Calculated properties

Q: What does DFT-PBEsol give for zinc-blende ZnSe (space group F-43m, no. 216) ((001) in-plane biaxial strain of +1.5%)?
A: The compression modulus is 62 GPa.
As measured, unstrained ZnSe (zincblende, F-43m) has a bulk modulus of 62 GPa (ultrasonic).

Task: estimate the PET-OMat-S (machine-learned potential) result for cubic GeCoSi (space group F-43m, no. 216).
Answer: compression modulus 147 GPa

Q: What does DFT-PBEsol give for cubic ordered LiMg<sub>0.25</sub>Zn<sub>0.75</sub>As (space group P-43m, no. 215)?
A: The compression modulus is 57 GPa.

Q: What does DFT-PBEsol give for orthorhombic Al<sub>3</sub>N<sub>2</sub>P (space group Imm2, no. 44)?
A: The compression modulus is 146 GPa.

Task: estimate the DFT-PBEsol result for rhombohedral TiZrC (space group R3m, no. 160).
Answer: compression modulus 134 GPa

Q: What does PET-MAD-S 1.6 (machine-learned potential) give for HfNb3N4 (space group P-6m2)?
A: The compression modulus is 248 GPa.

Q: What does PET-MAD-S 1.6 (machine-learned potential) give for Ta2WCN2 (space group P3m1)?
A: The compression modulus is 281 GPa.

Task: estimate the DFT-PBEsol result for monoclinic TaYS<sub>4</sub> (space group P2/c, no. 13).
Answer: compression modulus 81 GPa

Q: What does DFT-PBEsol give for L12 Pt<sub>3</sub>Cu?
A: The compression modulus is 261 GPa.

Q: What does PET-OMAD-S (machine-learned potential) give for Heusler TiRu2Al (space group Fm-3m)?
A: The compression modulus is 203 GPa.

Q: What does DFT-PBEsol give for rhombohedral YLiSe<sub>2</sub> (space group R-3m, no. 166)?
A: The compression modulus is 46 GPa.

Q: What does DFT (LDA) give for Be2TeSe (space group P-4m2)?
A: The compression modulus is 73 GPa.

Task: estimate the PET-OMAD-S (machine-learned potential) result for layered LiCoO2 (space group R-3m).
Answer: compression modulus 156 GPa
Measurements on LiCoO2 (R-3m) find a bulk modulus of 149 GPa.

Task: estimate the DFT-PBEsol result for chalcopyrite CuGaS2 (space group I-42d).
Answer: compression modulus 87 GPa
Experiment gives CuGaS2 (I-42d) a bulk modulus of 96 GPa (chalcopyrite).

Task: estimate the PET-OMat-S (machine-learned potential) result for TiVC2 (space group P4/mmm).
Answer: compression modulus 280 GPa

Q: What does DFT-PBEsol give for chalcopyrite lithium gallium telluride?
A: The compression modulus is 29 GPa.

Q: What does DFT-PBEsol give for SiGe (space group P-6m2) (-2.4% biaxial strain in the (10-10) plane)?
A: The compression modulus is 95 GPa.

Q: What does DFT (LDA) give for rock-salt magnesium sulfide?
A: The compression modulus is 84 GPa.
When MgS (Fm-3m) is measured, the bulk modulus is 78.9 GPa (powder, high-pressure equation of state).

Q: What does PET-OMAD-S (machine-learned potential) give for tetragonal InB<sub>2</sub>P<sub>3</sub> (space group I-4m2, no. 119)?
A: The compression modulus is 116 GPa.

Task: estimate the optB86b-vdW result for L10 IrNb.
Answer: compression modulus 272 GPa
When it is measured, the bulk modulus is 301 GPa (CuAu type).

Task: estimate the PET-OMAD-S (machine-learned potential) result for cubic Li<sub>2</sub>AgAu (space group Fm-3m, no. 225).
Answer: compression modulus 59 GPa

Q: What does PET-OMAD-S (machine-learned potential) give for hexagonal LiLaGe (space group P6<sub>3</sub>mc, no. 186)?
A: The compression modulus is 50 GPa.

Task: estimate the DFT-PBEsol result for B2NP (space group Pmc21).
Answer: compression modulus 236 GPa

Q: What does DFT-PBEsol give for tetragonal ordered Zn<sub>0.5</sub>Cd<sub>0.5</sub>Te (space group P-4m2, no. 115)?
A: The compression modulus is 46 GPa.

Q: What does PET-OMAD-S (machine-learned potential) give for tetragonal BeCd<sub>2</sub>Se<sub>3</sub> (space group I-4m2, no. 119)?
A: The compression modulus is 58 GPa.

Q: What does PET-OMAD-S (machine-learned potential) give for 4H-germanium (initial symmetry P63/mmc)?
A: The compression modulus is 62 GPa.
As measured, Ge (diamond, Fd-3m) has a bulk modulus of 77.2 GPa (298 K).

Q: What does DFT-PBEsol give for hexagonal vanadium diboride?
A: The compression modulus is 299 GPa.
When it is measured, the bulk modulus is 262 GPa (high-pressure X-ray diffraction).

Q: What does DFT (r2SCAN) give for fcc technetium?
A: The compression modulus is 318 GPa.
As measured, Tc (P63/mmc) has a bulk modulus of 281 GPa.

Task: estimate the DFT-PBEsol result for LuYO3 (space group P3m1).
Answer: compression modulus 156 GPa

Q: What does DFT-PBEsol give for CrB-type scandium monosilicide (space group Cmcm, no. 63)?
A: The compression modulus is 108 GPa.

Q: What does DFT-PBEsol give for wurtzite GaN (space group P63mc)?
A: The compression modulus is 190 GPa.
Measurements on it find a bulk modulus of 207 GPa (wurtzite, single crystal, X-ray diffraction).

Q: What does DFT-PBEsol give for tetragonal Ni<sub>2</sub>Si (dinickel silicide) (space group I4/mmm, no. 139)?
A: The compression modulus is 185 GPa.
Experiment gives Ni2Si (orthorhombic Pbnm, Pnma) a bulk modulus of 147 GPa (x-ray diffraction).